## Cu$_{2}$CdSiTe$_{2}$S$_{2}$ in C2, #5
MPB, on r2SCAN+rVV10 with the gap of HSE06 results
smallest centre-to-centre separation of a waveguide pair at λ = 1550 nm: 1277 nm

## Ba$_{2}$CaCoNb$_{2}$F$_{14}$ in C2/c, #15
r2SCAN+U results
enthalpy of formation: -3.45 eV/atom

## TaVB$_{4}$ in P6/mmm, #191
a calculation of the electrons' pair interaction (RPA screening on LDA's bands) results
Fermi-surface-averaged screened Coulomb interaction μ: 0.32

## CaGaO(BO3) in Ccc2
DFT (r2SCAN) results
magnetization M: 0.00 μ_B/atom

## Hf$_{2}$MoAl$_{3}$ in R$\bar{3}$m, #166
DFT (r2SCAN) results
calculated energy band gap: 0.00 eV

## InBi in F$\bar{4}$3m, #216
DFT (PBEsol) results
bulk elastic modulus: 36 GPa

## YInSe$_{2}$ in R$\bar{3}$m, #166
DD-RSH-CAM with spin-orbit coupling results
calculated energy band gap: 1.23 eV

## WGeAs in C2/m
DFT (r2SCAN) results
enthalpy of formation: -0.01 eV/atom

## A15 Nb$_{3}$Sn
DFT (PBEsol) results
shear modulus of elasticity: 36 GPa
Young's modulus: 102 GPa
measured: Young's modulus 130 GPa (A15, polycrystal, 300 K, reacted layer, about 1-2 at.% Cu, slightly Sn-poor, vibrating reed)

## Ag$_{2}$HgGeTeSe$_{3}$ in Cm, #8
hybrid DFT (HSE06) results
calculated energy band gap: 0.39 eV

## Mg5Ga2 in Ibam
DFT (LDA) results
calculated energy band gap: 0.00 eV

## zinc blende CdSe in F$\bar{4}$3m, #216
r2SCAN+rVV10 results
κ$_{L}$ along a at room temperature (BTE, r2SCAN): 7.13 W m-1 K-1
lattice thermal cond. κ$_{latt}$ ∥ b (T = 300 K, r2SCAN, Boltzmann eq.): 7.13 W m-1 K-1
κ$_{L}$ along c at room temperature (r2SCAN-BTE): 7.13 W m-1 K-1
MFP below which phonons contribute 50% of κ$_{lat}$ at room temperature (r²SCAN, BTE): 152.2 nm
isotopically pure average lattice thermal conductivity at room temperature (r2SCAN, BTE): 7.37 W m-1 K-1
4ph scattering rate Γ$_{4ph}$ normalised by the total rate for heat-carrying modes at room temperature (BTE with r2SCAN force constants): 41.6 %
measured: CdSe (hexagonal, point group 6mm, P63mc): thermal conductivity 6.2 W/(m K) (single crystal, in the basal plane, 293 K), thermal conductivity 6.9 W/(m K) (single crystal, along c, 293 K)

## Mg$_{2}$MnGa$_{3}$ in Cmcm, #63, (001) slab
DFT (r2SCAN) results
γ$_{surf}$: 0.97 J m⁻²

## Ba$_{2}$GeTe$_{2}$Se$_{2}$ in P2$_{1}$/m, #11
hybrid DFT (HSE06) results
calculated energy band gap: 1.27 eV

## MgB$_{2}$O$_{4}$ in C2/c, #15
hybrid DFT (HSE06) results
phonon thermal conductivity along a at room temperature from the BTE with HSE06 force constants: 14.19 W m-1 K-1
lattice thermal conductivity along the b axis at room temperature from the Boltzmann transport equation with HSE06: 17.47 W m-1 K-1
HSE06 κ$_{ph}$(300 K) along the crystallographic c axis from the Peierls–Boltzmann equation: 28.09 W m-1 K-1
HSE06 BTE mean free path Λ$_{50}$ at 50% thermal conductivity accumulation at room temperature: 28.6 nm
average lattice thermal conductivity without isotope scattering at room temperature from the Boltzmann transport equation using HSE06: 19.53 W m-1 K-1
fractional four-phonon scattering rate Γ$_{4}$/Γ$_{tot}$ of heat-carrying phonons at room temperature from the HSE06 Boltzmann transport equation (BTE): 8.0 %

## Ba$_{2}$BiInS$_{5}$ in Cmc2$_{1}$, #36, (010) slab
DFT (r2SCAN) results
ionisation energy: 5.79 eV

## gamma-Ca$_{2}$SiO$_{4}$ in Pnma, #62
r2SCAN+U results
atomic volume: 13.7 Å³ per atom
measured: volume 14.02 Å³/atom (diffraction)

## La$_{3}$Ge$_{7}$ in Cmmm, #65
DFT (r2SCAN) results
enthalpy of formation: -0.55 eV/atom

## ordered Ba$_{0.5}$Ca$_{0.5}$TiO$_{3}$ in Pmm2, #25
TASK results
calculated E$_{g}$^dir − E$_{g}$ (TASK): 0.40 eV

## V$_{5}$Ge$_{3}$ in P6$_{3}$/mcm, #193, (10$\bar{1}$2) slab
DFT (r2SCAN) results
electron work function: 4.44 eV

## Sc2SnTe in R-3m, (10-14) surface
DFT (r2SCAN) results
electron work function: 4.10 eV

## Hf$_{2}$(CN$_{2}$)N$_{2}$ in P$\bar{3}$m1, #164
hybrid DFT (HSE06) results
atomic volume: 12.3 Å³ per atom

## geikielite (MgTiO$_{3}$) in R$\bar{3}$, #148
DFT (r2SCAN) results
high-frequency dielectric constant: 4.38
lowest optical phonon frequency ω$_{opt}$(Γ): 227 cm^-1
highest Γ-point phonon frequency including LO–TO splitting: 815 cm^-1
ω$_{min}$ of the polar optical modes: 269 cm^-1
birefringence Δn at zero frequency: 1.18

## AlS in R3m, #160
r2SCAN+D4 results
enthalpy of formation: -1.01 eV/atom

## MgIn$_{2}$N$_{2}$ in R$\bar{3}$m, #166
DFT (r2SCAN) results
LTC in the direction of easiest heat flow at room temperature from the phonon Boltzmann equation at the r2SCAN level: 9.87 W m-1 K-1

## Ba$_{3}$Sc$_{4}$O$_{9}$ in R$\bar{3}$, #148, start: r²SCAN, carriers: holes
G0W0 from r2SCAN results
minimum directional hole effective mass (G₀W₀): 1.39 m₀
hole mass m$_{h}$ at the G_0W_0 level (max. over directions): 4.19 m₀
assured valence-band density of states effective mass in the G0W0 approximation: 1.69 m₀
G₀W₀ valence-band complexity factor: 1.1
assured hole complexity factor (G0W0): 1.1

## Li5TaO5 in C2/m
r2SCAN+rVV10 results
atomic volume: 9.6 Å³ per atom

## Lu$_{5}$SbTe$_{5}$ in C2/m, #12
DFT (r2SCAN) results
magnetization M: 0.00 μ_B/atom

## AgCd$_{2}$BO$_{4}$ in I$\bar{4}$2m, #121
hybrid DFT (HSE06) results
atomic volume: 12.5 Å³ per atom

## Y$_{2}$FeCrO$_{6}$ in P2$_{1}$/c, #14, temperature: 300
Boltzmann equation in r2SCAN results
mean phonon Γ/ω (r2SCAN, 300 K): 2.0 %
proportion of the phonon thermal conductivity due to interband tunnelling at room temperature in r2SCAN: 8.19 %

## breathing pyrochlore LiInCr$_{4}$S$_{8}$
DFT (r2SCAN) results
remark: without LO-TO splitting
top zone-centre optical mode: 387 cm^-1

## ordered Hf$_{0.5}$Zr$_{0.5}$N in R$\bar{3}$m, #166, (10$\bar{1}$4) slab
DFT (PBEsol) results
electron work function: 2.33 eV